1. TaVCN [P6̄m2]: DFT-PBEsol atomic volume 11.4 Å³ per atom
2. Cd₂STe [P4̄m2]: rev-vdW-DF2 atomic volume 30.1 Å³ per atom
3. Mg₂SrSb₂ [P3̄m1], ε_biax = -1% in the (0001) plane: DFT-PBEsol atomic volume 29.3 Å³ per atom [expt.: unstrained Mg2SrSb2 (P-3m1): volume 29.96 Å³/atom (diffraction)]
4. ZnCdSe₂ [R3m]: DFT-r2SCAN atomic volume 25.7 Å³ per atom
5. w-AlN, under 20 GPa: AM05 atomic volume 9.7 Å³ per atom [expt.: AlN (P63mc) at ambient pressure: volume 10.43 Å³/atom (diffraction)]
6. CaSrS₂ [P4/mmm]: DFT (LDA) atomic volume 23.7 Å³ per atom
7. B2 CuPd: DFT-PBE atomic volume 13.7 Å³ per atom [expt.: volume 13.34 Å³/atom (diffraction)]
8. cubic CdF₂, under 6 GPa: WC atomic volume 12.5 Å³ per atom [expt.: CdF2 (Fm-3m) at ambient pressure: volume 13.03 Å³/atom (diffraction)]
9. SiGe [P6̄m2], ε_biax = +1.2% in the (0001) plane: MACE-MPA-0 (machine-learned potential) atomic volume 22.2 Å³ per atom
10. fcc Ag: PBEsol+SOC atomic volume 16.6 Å³ per atom [expt.: volume 17.06 Å³/atom (diffraction)]
11. MgZn2Se2Te [P3m1]: PET-OMAD-S (machine-learned potential) atomic volume 25.6 Å³ per atom
12. 2H-SiC [P63mc], at 6 GPa: GFN1-xTB (tight binding) atomic volume 11.0 Å³ per atom [expt.: SiC (P63mc) at ambient pressure: volume 10.34 Å³/atom (diffraction)]
13. TaHf₂C₃ [P3̄m1]: DFT-PBEsol atomic volume 11.7 Å³ per atom
14. B1 NaF: DFT-PBE atomic volume 12.9 Å³ per atom [expt.: volume 12.44 Å³/atom (303 K, diffraction)]
15. A15 GaNb₃: SevenNet-l3i5 (machine-learned potential) atomic volume 17.6 Å³ per atom [expt.: volume 17.21 Å³/atom (diffraction)]
16. Pd₂Si [Fm3̄m]: DFT-PBE atomic volume 15.7 Å³ per atom [expt.: Pd2Si (P-62m): volume 13.94 Å³/atom (diffraction)]
17. LiCu2 [P6/mmm]: DFT-PBEsol atomic volume 12.2 Å³ per atom
18. zinc-blende AlAs: PET-OMAD-S (machine-learned potential) atomic volume 22.9 Å³ per atom [expt.: volume 22.67 Å³/atom (diffraction)]
19. B1 CdTe: DFT-r2SCAN atomic volume 28.2 Å³ per atom [expt.: CdTe (F-43m): volume 34.01 Å³/atom (diffraction)]
20. InTe [Fm3̄m], under 8 GPa: DFT-PBE atomic volume 27.4 Å³ per atom [expt.: InTe (Fm-3m) at ambient pressure: volume 29.22 Å³/atom (diffraction)]
21. Nb₂CN [P4/mmm]: DFT-PBEsol atomic volume 10.8 Å³ per atom
22. rosiaite (PbSb₂O₆): DFT (LDA) atomic volume 14.3 Å³ per atom [expt.: volume 14.49 Å³/atom (diffraction)]
23. B1 ScS, under 8 GPa: DFT-PBEsol atomic volume 16.0 Å³ per atom [expt.: ScS (Fm-3m) at ambient pressure: volume 17.23 Å³/atom (diffraction)]
24. fcc Ca [Fm-3m], -1% biaxial strain in the (111) plane: DFT-PBE atomic volume 39.5 Å³ per atom [expt.: unstrained Ca (Fm-3m): volume 43.63 Å³/atom (299 K, diffraction)]